Formula	Theory	Cell volume per atom [Å³/atom]	experimental value
beta-quartz germanium(IV) oxide	PBE+D3	16.7	GeO2 (P42/mnm): volume = 9.20 Å³/atom (diffraction)